With HSE, we obtain for Ge substituting for C (site 1 of 2) in Na2Ca2C3O9 (Amm2) (1 in 6) a calculated maximum gap around the Fermi energy of 5.181 eV and a calculated E_gap (HOMO-LUMO) of 5.181 eV. Measurements on undoped Na2Ca2C3O9 (Amm2) find an optical gap of 6.05 eV (powder, UV cutoff edge in diffuse reflectance).
Calculations on a neutral H interstitial in CuRhF6 (R-3) (32-atom cell) with HSE (remark: doubtful) yield a calculated maximum gap around the Fermi energy of 1.673 eV.
Calculations on a P_S center (site 1 of 2) in Ag₂HgSnS₃Se (Cm, no. 8) (1 in every 12 substituted) with HSE yield a calculated maximum gap around the Fermi energy of 0.655 eV, a calculated E_gap (HOMO-LUMO) of 0.655 eV, a cell spin magnetic moment of 1 Bohr magnetons and a largest local spin magnetic moment μ_spin of 0.359 Bohr magnetons.
With HSE, we obtain for a P_Sb center (next to 2 Al and 2 Ga) in Ga₂AlSb₃ (Cmc2₁, no. 36) (1 in every 24 substituted) a calculated maximum gap around the Fermi energy of 0.974 eV and a calculated E_gap (HOMO-LUMO) of 0.974 eV.
Calculations on α-tellurium dioxide with RS-DDH yield a calculated maximum gap around the Fermi energy of 4.588 eV and a calculated E_gap (HOMO-LUMO) of 4.588 eV. Experimentally, it has an optical gap of 3.75 eV (α).
With rev-vdW-DF2, we obtain for SnSSe (P6₃mc, no. 186) a calculated maximum gap around the Fermi energy of 0.548 eV and a calculated E_gap (HOMO-LUMO) of 0.548 eV. As measured, SnSSe (alloy, P-3m1) has a band gap of 1.59 eV (nanostructure, diffuse reflectance).
With TASK, we obtain for a neutral Vac_O center (site 4 of 6) in Ta₂NbVO₁₀ (Amm2, no. 38) (cell size N_atoms = 28) (remark: doubtful) a calculated maximum gap around the Fermi energy of 2.223 eV.
Calculations on Fe substituting for V in scheelite-type YVO4 (I41/a) (1 in 4) with PBEsol+SOC (remark: doubtful) yield a calculated maximum gap around the Fermi energy of 0.498 eV. When undoped YVO4 (zircon, I41/amd) is measured, the band gap is 3.8 eV (single crystal, optical absorption and reflectance).
Calculations on In₃Ga₂AlAs₆ (Pmm2, no. 25) with HSEsol yield a calculated maximum gap around the Fermi energy of 0.845 eV and a calculated E_gap (HOMO-LUMO) of 0.845 eV.
With HSE, we obtain for MgZn₃O₄ (Pmc2₁, no. 26) a calculated maximum gap around the Fermi energy of 3.020 eV and a calculated E_gap (HOMO-LUMO) of 3.020 eV. In the lab, MgZn3O4 (alloy, P63mc) shows a band gap of 3.83 eV (film, optical absorption).
Calculations on a neutral V_Al center (site 1 of 2) in InAl₃P₂As₂ (Amm2, no. 38) (cell size N_atoms = 32) with MVS (remark: doubtful) yield a calculated maximum gap around the Fermi energy of 0.291 eV.
Calculations on a N_O center (site 3 of 3) in Sn₅O₆ (P2₁/c, no. 14) (dopant: N, 8.33%) with rVV10 yield a calculated maximum gap around the Fermi energy of 1.264 eV and a calculated E_gap (HOMO-LUMO) of 0.000 eV.
Calculations on a neutral Zn interstitial in ZnSiN2 (R3m) (28-atom cell) with HSE06+D3(BJ) yield a calculated maximum gap around the Fermi energy of 2.494 eV and a calculated E_gap (HOMO-LUMO) of 2.494 eV.
Calculations on indium disilicate (C2/m, no. 12) with evGW0@r2SCAN yield a calculated maximum gap around the Fermi energy of 5.453 eV and a calculated E_gap (HOMO-LUMO) of 5.453 eV.
With MGGAC, we obtain for Ga4Se3S (Pmn21) a calculated maximum gap around the Fermi energy of 2.006 eV and a calculated E_gap (HOMO-LUMO) of 2.006 eV.
Calculations on rock-salt indium nitride with DD-r2SCANH yield a calculated maximum gap around the Fermi energy of 1.118 eV and a calculated E_gap (HOMO-LUMO) of 1.118 eV. Measurements on InN (P63mc) find a band gap of 0.7 eV (approximate).